How well do first-principles methods describe Nd4Sb3 (I-43d)?

Volume: lab: 29.72 Å³/atom (diffraction); 29.38 Å³/atom (diffraction) | calculated: r2SCAN+rVV10 30.24 Å³/atom